| Crystal | Space group | Case | Method | Remark | Calculated smallest direct gap [eV] | observed |
|---|---|---|---|---|---|---|
| Tl5BiTe4 (100) surface | C2/m, #12 | 9.6 Å thick film | DFT (LDA) | - | 0.651 | - |
| CsYSnCl6 (11-20) surface | P312, #149 | 10.8 Å thick film | DFT (PBEsol) | - | 3.734 | - |
| K5AuP2 (11-20) surface | R-3m, #166 | 13.9 Å thick film | DFT (PBEsol) | - | 0.175 | - |
| ordered In0.5Ga0.5Sb | Pmc21, #26 | - | hybrid DFT (HSE06) | - | 0.375 | In0.5Ga0.5Sb (alloy, F-43m): band gap = 0.43 eV |
| ordered InSbSe1.5Te1.5 | C2/m, #12 | free-standing 2D crystal, 2L | HSE06+D3(BJ) | - | 1.203 | - |
| CsNaPo (100) surface | P4/nmm, #129 | 13.4 Å thick film | DFT (LDA) | - | 1.413 | - |
| GeS (germanium(II) sulfide) | R3m, #160 | - | GLLB-SC | - | 0.457 | GeS (Pnma): smallest direct gap = 1.6 eV (single crystal, room-temperature absorption) |
| fluorite-type radium difluoride (111) surface | - | 11.0 Å thick film | hybrid DFT (HSE06) | - | 7.453 | - |
| ordered Sc0.4In0.2Ga0.4N (100) surface | C2/m, #12 | 10.4 Å thick film | hybrid DFT (HSE06) | - | 1.396 | - |
| SrSeO4 (strontium selenate) | Cmcm, #63 | (001) surface plane, 11.3 Å thick film | DFT (r2SCAN) | - | 4.983 | - |
| ZnBi2O4 | C2/m, #12 | - | hybrid DFT (HSE06) | - | 3.477 | - |
| PbSnSSe | R3m, #160 | - | DFT (LDA) | - | 0.281 | - |
| ordered Cs0.5Na2.5Bi | P3m1, #156 | - | DFT (r2SCAN) | doubtful: the gap is so narrow that the bands may be crossed or inverted | 0.052 | - |
| Y2HfO5 | Cmcm, #63 | - | HSE06@PBE | - | 5.978 | - |
| HgInPSe | R3m, #160 | - | DFT (r2SCAN) | - | 0.227 | - |
| Zr2N2O | C2/m | (110) surface, 11.7 Å film | DFT (PBEsol) | - | 1.511 | - |
| HfSnO4 (010) surface | P2/c, #13 | 11.5 Å thick film | DFT (r2SCAN) | - | 3.393 | - |
| β-CsBiS2 (001) surface | - | 3.6 Å thick film | HSE12s | - | 2.887 | bulk CsBiS2 (β, CsSbS2 type, P21/c): band gap = 1.43 eV |
| CdBr2 (cadmium dibromide) | R-3m, #166 | - | HSE06+D3 | - | 4.097 | - |
| CsTl4I5 (001) surface | Immm, #71 | 12.5 Å thick film | DFT (PBEsol) | - | 2.473 | - |
| Cs2CuBrCl6 | I4/mmm, #139 | - | hybrid DFT (HSE06) | - | 1.444 | - |
| Cd2HgSSe2 | Cmc21 | (010) surface, 11.0 Å film | hybrid DFT (HSE06) | - | 1.746 | - |
| CaAl2Te4 (100) surface | I422, #97 | 12.0 Å thick film | hybrid DFT (HSE06) | - | 2.518 | - |
| ScCuSSe | C2/m, #12 | - | DFT (r2SCAN) | - | 1.111 | - |